DFT results

DFT (r2SCAN) run on Nb5Mn4Co (P4/mmm) (remark: doubtful: it includes the strain energy of another functional's geometry) finished: E_f = -0.01 eV/atom
DFT (r2SCAN) run on SrBi2TiO6 (R3) finished: E_f = -2.28 eV/atom
DFT (PBEsol) run on BaMgZn5P2 (No. 123) finished: E_f = -0.30 eV/atom
MACE-MPA-0 (machine-learned potential) run on VGa2 (No. 70) finished: E_f = -0.13 eV/atom
MS-PBEl run on Ir2PtNi (P4/mmm) (remark: doubtful: it includes the strain energy of another functional's geometry) finished: E_f = 0.07 eV/atom
hybrid DFT (HSE06) run on La3Rh2NiSn3 (No. 189) finished: E_f = -0.95 eV/atom
AM05 run on Sn5SiGe6 (No. 156) finished: E_f = 0.06 eV/atom
DFT (r2SCAN) run on NbMoSi2C4 (No. 156), P3m1 order with 10% unlike pairs finished: E_f = 0.03 eV/atom
r2SCAN+rVV10 run on TiMoReTe6 (No. 8) finished: E_f = -0.34 eV/atom
hybrid DFT (HSE06) run on TiAg (No. 227) (remark: doubtful: it includes the strain energy of another functional's geometry) finished: E_f = 0.20 eV/atom [experimental value: TiAg (P4/nmm): formation enthalpy = -3.199 kJ/mol (powder, direct synthesis calorimetry)]
DFT (r2SCAN) run on PtHg7 (No. 225) finished: E_f = 0.19 eV/atom
PET-MAD-S 1.6 (machine-learned potential) run on In2GaSb3 (No. 15) finished: E_f = 0.00 eV/atom
r2SCAN+D4 run on tetracyanoethylene (No. 215) (remark: doubtful: it includes the strain energy of another functional's geometry) finished: E_f = 0.29 eV/atom
DFT (PBEsol) run on LaAu5 (No. 191) finished: E_f = -0.46 eV/atom
DFT (PBEsol) run on V2Si2O7 (No. 227) finished: E_f = -2.54 eV/atom
PET-MAD-S 1.6 (machine-learned potential) run on Mg2LaInSi (No. 107) finished: E_f = -0.49 eV/atom
BEEF-vdW run on V8Ge (I4/mmm) finished: E_f = -0.10 eV/atom
DFT (r2SCAN) run on CdHg7S5Se3 (P3m1) (remark: doubtful) finished: E_f = -0.28 eV/atom
PET-OMat-S (machine-learned potential) run on CoPt5 (Amm2) finished: E_f = 0.00 eV/atom
hybrid DFT (HSE06) run on KHg2Cl5 (No. 71) (remark: doubtful: it includes the strain energy of another functional's geometry) finished: E_f = -0.91 eV/atom
hybrid DFT (HSE06) run on Pt4Mg3Al (No. 139) finished: E_f = -1.06 eV/atom
hybrid DFT (HSE06) run on Tl2MnSiTe4 (No. 121) finished: E_f = -0.40 eV/atom
DFT (r2SCAN) run on Sc2S (No. 186) finished: E_f = -1.39 eV/atom
DFT (r2SCAN) run on CeAg3As2 (No. 164) finished: E_f = -0.49 eV/atom